crystal & space group & case & functional & volume per atom [Å³ per atom] & experiment \\
\hline
rhombohedral SrPdCl$_{6}$ & R-3, No. 148 & - & HSE06 & 26.5 & - \\
hexagonal CHI$_{3}$ & P6$_{3}$, No. 173 & under 3 GPa pressure & HSE06+D3 & 25.1 & - \\
orthorhombic CS$_{2}$ & Pna2$_{1}$, No. 33 & under 1.5 GPa pressure & rVV10 & 22.5 & - \\
trigonal SrRuCoO$_{6}$ & P-31m, No. 162 & - & MACE-MPA-0 (machine-learned potential) & 13.5 & - \\
C2H4Sb4 & Cc & - & r2SCAN+D3(BJ) & 20.0 & - \\
tetragonal Co$_{2}$NiGa$_{3}$ & P4/mmm, No. 123 & - & PBEsol & 11.8 & - \\
orthorhombic ZrGe & Pnma, No. 62 & under 8 GPa pressure & MACE-MPA-0 (machine-learned potential) & 18.0 & - \\
monoclinic PtPd$_{5}$ & C2/m, No. 12 & - & r2SCAN-L & 15.3 & - \\
Rh4Ni3 & Cm & at 5 GPa & PBEsol & 12.1 & - \\
orthorhombic Zr$_{3}$CuN & Cmcm, No. 63 & - & HSEsol & 16.2 & - \\
orthorhombic Ni$_{2}$BiSbO$_{8}$ & Imm2, No. 44 & - & HSE06 & 11.1 & - \\
tetragonal Ba$_{2}$SrInO & P4/mmm, No. 123 & - & HSE06 & 31.9 & - \\
SrMg2Zn2 & I4/mmm & - & PET-OMat-S (machine-learned potential) & 24.6 & - \\
tetragonal Hg$_{3}$Sn$_{3}$S$_{2}$Te$_{4}$ & P4mm, No. 99 & - & MACE-MPA-0 (machine-learned potential) & 29.7 & - \\
monoclinic BaHfAsPO$_{8}$ & Cm, No. 8 & (100)-plane biaxial strain: +1.6% & PET-OMat-S (machine-learned potential) & 16.3 & - \\
SrRu2O6 & P-31m & - & PBEsol & 13.5 & - \\
orthorhombic Cd$_{3}$CaO$_{4}$ & Cmmm, No. 65 & - & optB88-vdW & 13.6 & - \\
tetragonal LiGaCl$_{4}$ & I-4, No. 82 & under 1 GPa pressure & PBEsol & 23.7 & - \\
monoclinic C$_{6}$H$_{4}$Br$_{2}$S & P2$_{1}$/c, No. 14 & under 1.5 GPa pressure & rVV10 & 12.9 & C6H4Br2S (P21/c) at ambient pressure: volume = 14.62 Å³/atom (173 K, diffraction) \\
hexagonal TaNb$_{2}$WSe$_{8}$ & P-6m2, No. 187 & - & GFN1-xTB (tight binding) & 18.2 & - \\
BaScB2O6 & R-3 & +2% uniaxial strain along [1-100] & SevenNet-0 (machine-learned potential) & 13.7 & - \\
Ta12AlSi5C6 & P-62m & - & PBEsol & 13.6 & - \\
trigonal Ga$_{2}$AlN$_{2}$P & P3m1, No. 156 & - & r²SCAN & 13.8 & - \\
orthorhombic AgMnTiS$_{4}$ & Imma, No. 74 & (001)-plane biaxial strain: +1.5% & PBEsol & 18.4 & - \\